| crystal | space group | system | expt. | method | volume [Å³ per atom] |
|---|---|---|---|---|---|
| gallium oxide | R-3 | P = 6 GPa | Ga2O3 (C2/m) at ambient pressure: volume = 10.44 Å³/atom (273 K, diffraction) | r2SCAN meta-GGA | 9.8 |